Experiment gives NbC (Fm-3m) at ambient pressure a volume of 11.16 Å³/atom (diffraction).
Task: estimate the MACE-MPA-0 (machine-learned potential) result for rock-salt NbC (under 10 GPa pressure).
Answer: volume per atom 11.1 Å^3/atom

Q: What does PBEsol give for Mg3ScB8 [P6/mmm]?
A: The volume per atom is 9.5 Å^3/atom.